First-principles data

| Compound | Symmetry | Functional | Remark | Average volume per atom [Å³ per atom] | experimental value |
|---|---|---|---|---|---|
| HfZr2TiO8 | I-4 | GGA-PBEsol | - | 10.8 | - |
| orthorhombic TiTaGe2Si2 | F222 | GGA-PBEsol | - | 14.8 | - |
| Pt3SSe5 | Cm | DFT-LDA | - | 19.3 | - |
| tetragonal BiCuSeO | P4/nmm | PET-OMAD-S (machine-learned potential) | - | 16.9 | - |
| trigonal Zn6P3IBr2 | P31m | GGA-PBEsol | - | 24.0 | - |
| tetragonal ordered ZnSn0.5Ge0.5P2 | I-4 | DFT-LDA | - | 20.7 | - |
| tetragonal SbVO4 | I-4m2 | PET-OMat-S (machine-learned potential) | not the ground state | 12.9 | - |
| gamma′-Ni3Ga | - | GGA-PBE | - | 11.5 | - |
| lautite (CuAsS) | Pnma | MACE-MPA-0 (machine-learned potential) | - | 20.1 | volume 19.37 Å³/atom (diffraction) |
| WC-type NbN | - | SevenNet-0 (machine-learned potential) | - | 11.1 | volume 10.44 Å³/atom (diffraction) |
| rhombohedral BiI3 | - | PBE+D3(BJ) | - | 42.2 | volume 42.23 Å³/atom (diffraction) |
| monoclinic ordered CdSe0.25S0.5Te0.25 | Pm | GGA-PBE | - | 29.3 | - |
| MgGeSi2N4 | I-4 | r²SCAN+SOC | - | 11.4 | - |
| cubic LiNiAl2 | Fm-3m | GGA-PBE | - | 12.8 | - |
| tetragonal BiVO4 | P4/nbm | GGA-PBEsol | - | 12.5 | BiVO4 (Pbcn): volume 13.44 Å³/atom (diffraction) |
| hexagonal ZrC | P6_3/mmc | GGA-PBE | - | 15.4 | ZrC (Fm-3m): volume 12.98 Å³/atom (298 K, diffraction) |
| monoclinic Nb3CN2 | C2/m | GGA-PBEsol | - | 10.7 | - |
| orthorhombic PdAu2 | Cmcm | PET-OMat-S (machine-learned potential) | - | 17.0 | - |
| LaNi4Pt | Cmmm | GGA-PBE | - | 15.3 | - |
| alpha-Ta | - | RPBE | - | 18.6 | volume 18.06 Å³/atom (diffraction) |
| trigonal In3AlGa2As3Sb3 | P31m | GGA-PBEsol | - | 28.5 | - |
| Li2TaNbO6 | R3 | GGA-PBEsol | - | 10.5 | - |
| GaAlP2 | P3m1 | MACE-MPA-0 (machine-learned potential) | - | 20.9 | - |
| monoclinic ZrSnSe4 | P2/m | PBE+D3(BJ) | - | 25.2 | - |
| zinc-blende InSb | F-43m | GGA-PBEsol | - | 34.7 | volume 33.98 Å³/atom (diffraction) |
| Hf2ZrTi5N4 | Amm2 | GGA-PBEsol | - | 13.3 | - |
| tetragonal InLiO | P4/mmm | GGA-PBE | - | 14.0 | - |
| cubic CsCdCl3 | - | DFT-LDA | - | 26.6 | volume 28.12 Å³/atom (diffraction) |
| monoclinic ordered Mg0.75Zn0.25S | Cm | PET-OMAD-S (machine-learned potential) | - | 21.7 | - |
| tetragonal CsRbAgSbI6 | P4mm | PET-MAD-S 1.6 (machine-learned potential) | - | 43.8 | - |
| tetragonal InBi | P4/nmm | GGA-PBEsol | - | 29.1 | volume 29.88 Å³/atom (diffraction) |
| monoclinic ordered In0.2Al0.8P0.5As0.5 | Cm | MACE-MPA-0 (machine-learned potential) | - | 23.0 | - |